DFT results

When C3Ge2Sn3 in Cmm2, No. 35 is calculated with DFT-LDA, the mean atomic volume is 17.7 Å^3/atom.
We ran PBEsol+D3(BJ) on In in P63/mmc and found that its mean atomic volume is 24.1 Å^3/atom. In the lab, In (I4/mmm) shows a volume of 26.14 Å³/atom (diffraction).
We ran DFT (PBEsol) on the (110) facet of B2 AgLi (slab thickness = 11.1 Å) and found that its electronic density of states near the Fermi level (within about 0.2 eV) is 0.304 states/eV per atom.
When the (11-20) surface of Mg4CdSe5 in R3m (4.3 Å film) is calculated with DFT (PBE), the average nearest-neighbor distance is 2.522 Å, the extent of the slab's atomic coordinates along the surface normal is 2.709 Å and the shortest interatomic distance d_min is 2.510 Å.